Crystal & Space group & Case & experiment & Method & Remark & Result \\
\hline
ordered Mg0.5Zn0.5O & Pmmn & - & - & vdW-DF-C09 & - & V/N 9.6 Å³/atom \\
Ir3P3I5Cl & P31m & - & - & rVV10 & - & G_VRH 18.84 GPa; E_VRH 49.50 GPa; C11 108.5 GPa; C12 34.68 GPa; C13 21.31 GPa; C33 54.18 GPa \\
GaAl4BP6 & Cm & - & - & PET-MAD-S 1.6 (machine-learned potential) & - & Θ_D (elastic) 556.9 K \\
TaRuZnNi & Pmmm & - & - & DFT-r2SCAN & - & room-temperature resistivity 25.3 micro-ohm cm \\
Ta2CO & P4/mmm & - & - & DFT-r2SCAN & - & V/N 11.1 Å³/atom \\
Rh3Zn & Pm-3m & - & - & DFT-PBEsol & - & V/N 13.4 Å³/atom \\
ordered Na0.75Li0.25HS & P1 & - & - & DFT-r2SCAN & - & lowest zone-center optical phonon frequency (negative if imaginary) 65.69 1/cm; average ε_∞ 2.587; orientationally averaged refractive index in the long-wavelength limit 1.608 \\
Sc2ZnAl & P4/mmm & - & - & r2SCAN+D3(BJ) & - & V/N 18.5 Å³/atom \\
MgAg2SiSe4 & I-42m & uniaxial strain ε = -1.5% along [001] & - & r2SCAN+SOC & - & calculated lowest direct band-gap energy E_dir 1.232 eV \\
IrRh3 & I4/mmm & - & - & optB88-vdW & - & E_form -0.02 eV per atom \\
Sc3HfAl8 & P3m1 & - & - & r2SCAN+SOC & - & E_form -0.53 eV per atom \\
Co2FeGa & P4/mmm & - & Co2FeGa (Fm-3m): volume 11.80 Å³/atom (diffraction) & DFT-PBEsol & - & V/N 11.2 Å³/atom \\
vulcanite CuTe & Pmmn & +4.5% biaxial strain in the (001) plane & - & optPBE-vdW & - & density of states within about 0.2 eV of the Fermi energy 0.507 states/eV per atom; average Fermi velocity 5.329 10⁵ m/s; average in-plane stress (tensile positive) 2.312 GPa \\
ordered In0.5Ga2.5N2As & P1 & - & - & vdW-DF2 & doubtful: it includes the strain energy of another functional's geometry & E_form -0.02 eV per atom \\
CaNiAg4 & P-6m2 & - & - & DFT-PBEsol & without LO-TO splitting & highest phonon wavenumber at q = 0 (without LO–TO splitting) 246 1/cm \\
MgCd2Be2Te5 & I-4m2 & +3.38% shear strain between [001] and [110] & - & DFT-r2SCAN & - & mean nearest-neighbor separation 2.638 Å; minimum first-shell distance around Mg 2.751 Å; distance from Mg to its farthest first-shell neighbor 2.769 Å \\
CuInSiSe4 & I-4 & - & - & DFT-r2SCAN & - & E_form -0.54 eV per atom \\
Ti4Cd3 & P6/mmm & - & - & SevenNet-0 (machine-learned potential) & without LO-TO splitting & highest phonon wavenumber at q = 0 (without LO–TO splitting) 313 1/cm \\
KSiO2H & Cmcm & on the lattice of KCO2H & - & evGW0@r2SCAN & - & calculated bandgap 4.45 eV \\
Al3GaS4F4 & P3m1 & - & - & rVV10 & - & C33 37.32 GPa; C44 11.15 GPa; highest Γ-point phonon frequency of the simulation cell 777.7 1/cm; ΔH_mix relative to GaSF (P3m1) and AlSF (P3m1) 0.715 meV atom⁻¹; polycrystalline Poisson's ratio ν (Hill average) 0.275 \\
AgAlGeS4 & I-4 & - & - & MACE-MPA-0 (machine-learned potential) & - & V/N 22.7 Å³/atom \\
HfSc2B6 & P6/mmm & - & - & DFT-HSE06 & - & density of states within about 0.2 eV of the Fermi energy 0.176 states/eV per atom; G_VRH 231.9 GPa; E_VRH 515.2 GPa; C11 565.6 GPa; C12 52.70 GPa; C13 81.86 GPa \\
Sr2Cu & Fm-3m & in the Sr2Rh lattice & - & DFT-HSE06 & - & average Fermi velocity 5.446 10⁵ m/s \\
CaAgBiO4 & I-4 & - & - & B1WC & doubtful: it relaxed to a cell whose proportions differ from the given one's by over 8% & calculated lowest direct band-gap energy E_dir 1.730 eV \\